First-principles data

| Compound | Symmetry | Functional | Average volume per atom [Å3/atom] | lab value |
|---|---|---|---|---|
| orthorhombic Li<sub>2</sub>BaSi | #59 | GGA-PBE | 24.8 | volume 25.00 Å³/atom (diffraction) |
| monoclinic ordered SiTe<sub>0.5</sub>S<sub>1.5</sub> | #5 | PET-MAD-S 1.6+D3(BJ) (machine-learned potential) | 24.7 | - |